Simulation summary

Calculations on WMo (space group R-3m, No. 166) with PET-MAD-S 1.6 (machine-learned potential) yield a volume of 16.3 Å³ per atom.
With PBEsol, we obtain for Y2ScInN4 (space group R3m, No. 160) a calculated smallest direct gap of 1.427 eV.
Calculations on MgZnSi2O6 (space group R3) (-2.4% uniaxial strain along [11-20]) with PET-OMAD-S (machine-learned potential) yield an energy relative to the unstrained cell of 5.686 meV/atom and a uniaxial stress, positive in tension of -8.449 GPa.
Calculations on a nanosheet of cupric fluoride (constrained to the AgF2 lattice) with PBEsol yield a mean distance to the nearest neighbour of 1.947 Å, a height between the outermost atoms of 1.639 Å and a mean distance from the Cu site to its 4 nearest neighbours of 1.947 Å.
With PBEsol, we obtain for Cu2MnGaSe4 (space group I-4) (-0.5% uniaxial strain along [001]) a volume of 21.3 Å³ per atom.
With r2SCAN, we obtain for Ga3Al3N5As (space group Cm, No. 8) (ε_biax = +2% in the (001) plane, all other strains zero) a calculated band gap of 0.00 eV.
With PBEsol, we obtain for FePtNi6 (space group Pmm2) a density of states within about 0.2 eV of the Fermi level of 1.253 states/eV per atom, a spin polarisation near the Fermi level of -69.32 % and a largest spin moment on one atom of 2.859 μB.
With PET-OMAD-S (machine-learned potential), we obtain for HfSn3Se8 (space group I-42m, No. 121) (-1.5% isotropic strain within the (001) plane) an energy relative to the unstrained cell of 3.738 meV/atom and a mean in-plane stress, positive in tension of -1.683 GPa.
Calculations on Al2AsP (space group P-4m2, No. 115) with PBE0 yield a calculated band gap of 2.63 eV.
Calculations on CaMg (space group Pm-3m, No. 221) with MS2 (remark: doubtful: it includes the strain energy of another functional's geometry) yield an energy relative to the R-3m order of -132.2 meV/atom.
Calculations on InSc3O6 (space group R3, No. 146) with MACE-MPA-0 (machine-learned potential) yield an elastic constant C44 of 76.43 GPa.
With GW (G₀W₀@PBE), we obtain for WMo2S6 (space group Cm, No. 8) a calculated band gap of 1.16 eV.
Calculations on TiO2 (space group P42/nmc) (on the lattice of HfO2) with LDA yield a calculated band gap of 1.73 eV. Experiment gives TiO2 (TiO2(B)) a band gap of 3.0 eV (n-type).
Calculations on In4Ga3As7 (space group R3m, No. 160) (R3m ordered phase, 43% dissimilar pairs) with WC (remark: doubtful: it includes the strain energy of another functional's geometry) yield an energy relative to the R3m order with 29% unlike pairs of 0.500 meV/atom.
Calculations on hexagonal close-packed elemental tin with AM05 (remark: doubtful: it includes the strain energy of another functional's geometry) yield an energy relative to the diamond structure of 8.59 meV/atom.
Calculations on hcp elemental iron (space group P6_3/mmc, No. 194) (ε_biax = +2.25% in the (10-10) plane, all other strains zero) with PBE (remark: doubtful) yield a density of states within about 0.2 eV of the Fermi level of 1.386 states/eV per atom, a mean Fermi velocity of 3.380 10⁵ m/s, an energy relative to the unstrained cell of 20.98 meV/atom and a mean in-plane stress, positive in tension of 14.17 GPa.
Calculations on Ti2MoN3 (space group P-3m1) with r2SCAN yield a density of states within about 0.2 eV of the Fermi level of 0.494 states/eV per atom.
Calculations on SnSi5Ge6 (space group Cm) (+0.5% uniaxial strain along [010]) with PBEsol (remark: doubtful: the gap is so narrow that the bands may be inverted) yield a hole mass (harmonic mean over directions) of 0.118 m_e.
Calculations on HfZrCN (space group P3m1, No. 156) (uniaxial strain ∥ [1-100]: +2.4%, transverse dimensions constant) with PBEsol yield a density of states within about 0.2 eV of the Fermi level of 0.335 states/eV per atom, a mean Fermi velocity of 4.892 10⁵ m/s, an energy relative to the unstrained cell of 9.912 meV/atom and a uniaxial stress, positive in tension of 10.91 GPa.
With PBEsol, we obtain for ScCuS2 (space group P3m1, No. 156) a lowest optical phonon at the zone centre (negative if imaginary) of 108.7 cm⁻¹, a mean electronic relative permittivity of 10.99 and a long-wavelength refractive index (mean over directions) of 3.316.
Calculations on SnGeO4 (space group Pmn2_1, No. 31) (+4.5% [100] uniaxial strain) with rigid-ion Morse (force field) yield a volume of 10.9 Å³ per atom.
Calculations on Ti2MoPtSi4 (space group Pm, No. 6) (at 4 GPa) with r2SCAN yield a density of states within about 0.2 eV of the Fermi level of 0.383 states/eV per atom.
With PBEsol, we obtain for zinc-blende aluminium nitride (+2.4% [111] uniaxial strain) a volume of 10.7 Å³ per atom. Experimentally, unstrained AlN (P63mc) has a volume of 10.43 Å³/atom (diffraction).
Calculations on Fe6Co (space group C2/m, No. 12) (-1.5% [001] uniaxial strain) with MEAM (force field) yield an energy relative to the unstrained cell of 2.597 meV/atom and a uniaxial stress, positive in tension of -4.838 GPa.
With HSEsol, we obtain for a sheet of Ga4Se3S (-1% biaxial strain in its plane) a calculated band gap of 3.19 eV.
With PET-MAD-S 1.6 (machine-learned potential), we obtain for Ag4CuAl5 (space group P-6m2, No. 187) a volume of 15.9 Å³ per atom.
Calculations on CsCl (space group Pm-3m) (-4.5% biaxial strain in the (110) plane, other dimensions held) with AM05 (remark: without LO-TO splitting) yield a highest zone-center phonon frequency of 128 cm⁻¹. When CsCl (Pm-3m) is measured, the highest zone-centre phonon is 101 cm⁻¹ (film, far-infrared transmission).
With optB88-vdW, we obtain for MoReS2Te2 (space group P3m1, No. 156) (ε_biax = -4.5% in the (0001) plane, all other strains zero) a calculated band gap of 0.00 eV.
Calculations on FeB-type titanium monosilicide (space group Pnma, No. 62) (+1.2% isotropic strain within the (001) plane) with PBEsol yield an energy relative to the unstrained cell of 3.972 meV/atom and a mean in-plane stress, positive in tension of 3.833 GPa.
Calculations on ferroelectric LN (space group R3c, No. 161) (uniaxial strain ∥ [11-20]: -1.5%, transverse dimensions constant) with r2SCAN yield a calculated smallest direct gap of 4.044 eV. In the lab, unstrained LiNbO3 (R3c) shows a smallest direct gap of 4.3 eV (single crystal, 298 K, direct transition).
With PBEsol, we obtain for a nanosheet of GeSSe (remark: doubtful) an electron affinity of 5.89 eV.
With rev-vdW-DF2, we obtain for WMoO6 (space group Pm, No. 6) (+1% isotropic strain within the (001) plane) a lattice constant a of 3.880 Å, a lattice constant b of 3.777 Å, a lattice constant c of 7.190 Å, a density of 6.099 g/cm³, a mean distance to the nearest neighbour of 1.790 Å and a shortest distance from Mo to its first shell of neighbours of 1.678 Å.